Calculated properties

Crystal  Space group  System  experimental value  Method  Remark  net magnetic moment μ [Bohr magnetons per atom]
Li4CoF7  F-43m  +1.5% biaxial strain in the (001) plane  -  GGA-PBE  doubtful  0.33
TiCrO2Br2  Pmm2  -  -  HSEsol  -  0.67
Mn2FeCo9  P4/mmm  -  -  WC  -  1.64
K4CrPtF12  R-3m  +1.5% biaxial strain in the (0001) plane, other dimensions held  -  r2SCAN meta-GGA  -  0.11
CuMnP  P4/nmm  -  -  WC  -  0.00
HfZrV2O8  C222  -  -  GGA-PBEsol  -  0.16
lithium iron phosphate  Fdd2  spins alternating (001) planes  LiFePO4 (orthorhombic olivine, Pnma): saturation moment per atom 0.6286 μB (single crystal, in a saturating field, 5 K, pulsed-field magnetization)  GGA-PBE  -  0.00
CuVOSe  Pmm2  -  -  GGA-PBEsol  -  0.42
Ca2Ti4V2O13  C2/m  -  -  r2SCAN meta-GGA  -  0.19
ZrNbTi2O8  C222  -  -  GGA-PBE  -  0.05
MoReTe4  P-6m2  -  -  r2SCAN meta-GGA  -  0.17
Heusler FeCo2In  Fm-3m  +2% uniaxial strain along [111]  -  GGA-PBE  -  1.28
V2WMoS8  P-6m2  +1.5% biaxial strain in the (0001) plane, other dimensions held  -  RPBE  -  0.14
VNbSe4  P-6m2  -  -  GGA-PBE  -  0.16
YTi4Cu3O12  Im-3  -  -  GGA-PBE  -  0.10
MnPd4  I4/mmm  -  -  GGA-PBE  -  0.87